Simulation summary

MoRu [P4/mmm, tetragonal] by GGA-PBEsol → electronic DOS in a window of about ±0.2 eV centered on the Fermi energy 1.023 states/eV per atom, mean Fermi speed 6.224 10⁵ m/s
FeTe$_{2}$ [P6$_{3}$/mmc, hexagonal] by r²SCAN → theoretical E$_{gap}$ 0.0 eV; vs experiment: FeTe2 (Pnnm): band gap 0.35 eV (electrical transport)
Cu2CoAuP2 [Pmn21] by PET-OMat-S (machine-learned potential) → volume 14 Å^3/atom
cubic CsO$_{4}$Cl, biaxial ε$_{∥}$ = +3.6%, (111) plane by rSCAN → theoretical direct gap E$_{g}$,dir 5.969 eV
YScTa$_{2}$O$_{8}$ [P2, monoclinic], biaxial ε$_{∥}$ = -1.6%, (001) plane by AM05 (remark: doubtful) → electron band mass 3.12 m_0
Ga$_{2}$Al$_{2}$AsSb$_{3}$ [Pm, monoclinic] by GGA-PBE → volume 29 Å^3/atom
Mn$_{2}$CrVO$_{6}$ [P2$_{1}$/m, monoclinic] by r²SCAN → largest local magnetic moment (spin contribution) 4.440 μ_B
Ru [Fm-3m] by r²SCAN → bulk modulus K 332 GPa; vs experiment: Ru (hcp, P63/mmc): bulk modulus 320.8 GPa
NbAs$_{2}$ [C2/m, monoclinic], +4.5% [010]/[100] shear strain by DFT-LDA → theoretical E$_{gap}$ 0.0 eV; vs experiment: unstrained NbAs2 (C2/m): band gap 0 eV (a metal, no gap)
HfZr2SnS8 [I-4], at 4 GPa by GGA-PBEsol → volume 20 Å^3/atom
MnFe3 [Cmmm] by r²SCAN → magnetization M 1.9 Bohr magnetons per atom
Mo2Co [Fm-3m], at 4.5 GPa by EAM (force field) → volume 17 Å^3/atom
SrMnSi2 [I4/mmm] by GGA-PBE → volume 21 Å^3/atom
TlGaSe$_{2}$, free-standing 2D crystal by GGA-PBE → theoretical E$_{gap}$ 0.8 eV
PbIn9 [C2] by PBE+D3 (remark: doubtful: it includes the strain energy of another functional's geometry) → ΔH$_{f}$ 0.0 eV/atom
Pb4SSeTe2 [Pmm2], -0.8% biaxial strain in the (001) plane by GGA-PBE → unit-cell parameter a 4.426 Å, cell parameter along the b axis 6.346 Å, cell parameter along the c axis 9.037 Å, mass density 7.819 g cm⁻³, mean nearest-neighbor separation 3.074 Å, min. S–1NN distance 2.948 Å
GaS, free-standing 2D crystal by GGA-PBEsol → ionization energy 6.0 eV
defect chalcopyrite ZnGa$_{2}$Se$_{4}$, biaxial ε$_{∥}$ = +1%, (001) plane by GGA-PBEsol → electron band mass 0.13 m_0
Ti$_{3}$MoIrCu$_{5}$ [Amm2, orthorhombic], at 8 GPa by GGA-PBEsol → electronic DOS in a window of about ±0.2 eV centered on the Fermi energy 0.700 states/eV per atom
Ag$_{2}$S [Cmcm, orthorhombic], relaxed from P21/c by r²SCAN → ΔH$_{f}$ -0.1 eV/atom; vs experiment: Ag2S (P21/c): formation enthalpy -33 kJ/mol (298 K)
Zr$_{3}$STe$_{5}$ [P3m1, trigonal] by PBE+D3(BJ) → unit-cell parameter a 3.834 Å, cell parameter along the c axis 19.32 Å, mass density 6.372 g cm⁻³, mean nearest-neighbor separation 2.814 Å, min. S–1NN distance 2.560 Å, first-shell S bond distance (max.) 2.560 Å
Ta$_{2}$W$_{3}$VC$_{6}$ [Cm, monoclinic], biaxial ε$_{∥}$ = -2%, (010) plane by r²SCAN → first-shell V bond distance (max.) 2.198 Å, relative change in the (010) interplanar spacing 0.760 %
Pb$_{4}$P [I4/mmm, tetragonal] by PET-MAD-S 1.6 (machine-learned potential) → ΔH$_{f}$ 0.1 eV/atom
HgZnSeTe [R3m, rhombohedral] by Stillinger-Weber (force field) → lowest optical phonon frequency at Γ (imaginary shown as negative) 57.67 cm^-1